When TiPtS2Se2 in P-3m1 (on the lattice of TiSnS2Se2) is calculated with rev-vdW-DF2, the bulk modulus B is 17 GPa.

When CSe2 in Cmce (at 6 GPa) is calculated with rVV10, the volume is 21.1 Å3/atom.

We ran r2SCAN meta-GGA on FrAgSnCl2F4 in C2 (-0.8% biaxial strain in the (001) plane) (remark: doubtful) and found that its hole eff. mass (directional harmonic avg.) is 6.463 m_0.

We ran HSE06+D3(BJ) on VMo3S7Se in P3m1 (on the lattice of NbMo3S7Se) and found that its largest on-site spin moment is 1.057 Bohr magnetons.

When CaPbMo2O8 in I-4 is calculated with DFT (PBEsol) (remark: without LO-TO splitting), the highest Γ-point phonon frequency is 868 1/cm.

We ran r2SCAN meta-GGA on C14H8O2 in P21/c and found that its me* is 3.31 m_0.

We ran r2SCAN meta-GGA on CaCrRh2 in P4/mmm and found that its electronic density of states near the Fermi level (within about 0.2 eV) is 0.680 states/eV per atom, its avg. Fermi velocity vF is 4.017 10⁵ m/s, its spin polarization ratio near the Fermi energy is 34.79 % and its largest on-site spin moment is 2.763 Bohr magnetons.

When Zr2CoPtSi2 in C2/m is calculated with HSE06 hybrid DFT, the calculated band gap Eg is 0.00 eV.

We ran HSE06 hybrid DFT on Ca3La3As2PS3 in Cm (on the lattice of Ca3Y3As2PS3) and found that its mean nearest-neighbour distance is 2.843 Å and its average distance from the La site to its 6 nearest neighbors is 2.903 Å.

In the lab, unstrained C26H16O2 (P21/c) shows a volume of 10.26 Å³/atom (296 K, diffraction). When C26H16O2 in P21/c (+1% biaxial strain in the (010) plane) is calculated with HSE06+D3(BJ) (remark: doubtful: the cell isn't fully relaxed), the volume is 9.9 Å3/atom.

When CBr4 (C2/c) at ambient pressure is measured, the volume is 31.88 Å³/atom (diffraction). We ran r²SCAN+D3(BJ) on monoclinic CBr4 in C2/c (at 8 GPa) and found that its volume is 21.7 Å3/atom.

We ran DFT-LDA on WCoNi2Al4 in P4/mmm (remark: doubtful: it includes the strain energy of another functional's geometry) and found that its E_f is -0.38 eV/atom.

When Ba2RuPbS6 in P4/mmm (at 3 GPa) is calculated with r2SCAN meta-GGA, the volume is 24.1 Å3/atom.

When CH7P7O4 in Pc is calculated with HSE06+D3, the me* is 2.54 m_0.

When Cs2YBiS4 in P2/m is calculated with DFT (PBEsol), the hole eff. mass (directional harmonic avg.) is 0.474 m_0, the Voigt–Reuss–Hill shear modulus is 25.00 GPa, the Young's modulus (Voigt–Reuss–Hill average) is 62.99 GPa, the Poisson's ratio (Voigt–Reuss–Hill average) is 0.260 and the polycrystalline longitudinal sound velocity is 3.933 km/s.

When Ru3CuCo3 in R3m is calculated with DFT (PBEsol), the net magnetic moment μ is 0.49 μB/atom.

We ran DFT-LDA on SiBr4 in I-43m and found that its hole eff. mass (directional harmonic avg.) is 1.997 m_0.

When PtWSe4 in C2/m is calculated with HISS+SOC, the calculated band gap Eg is 0.00 eV.

When MgCdPt3Si in R3m is calculated with PET-OMAD-S (machine-learned potential), the C44 is 47.36 GPa, the Poisson's ratio (Voigt–Reuss–Hill average) is 0.323, the polycrystalline longitudinal sound velocity is 4.435 km/s, the shear sound speed (polycrystalline) is 2.266 km/s and the Debye temperature ΘD from the average sound velocity is 299.4 K.

When Sc5In2N7 in C2/m (C2/m order with 38% unlike pairs) is calculated with r²SCAN+rVV10, the calculated band gap Eg is 1.25 eV.

We ran rSCAN on V5Cr3 in P4/mmm (+2% uniaxial strain along [110]) and found that its calculated band gap Eg is 0.00 eV.

When MnCo2In3 in P4/mmm is calculated with HSE06 hybrid DFT, the electronic density of states near the Fermi level (within about 0.2 eV) is 0.354 states/eV per atom, the spin polarization ratio near the Fermi energy is -16.97 % and the largest on-site spin moment is 4.471 Bohr magnetons.

When Cu3AsS3Se in Aem2 is calculated with r²SCAN-L, the electronic density of states near the Fermi level (within about 0.4 eV) is 0.264 states/eV per atom.

We ran HSE06 hybrid DFT on RbCaSbBr6 in P312 and found that its E_f is -1.53 eV/atom.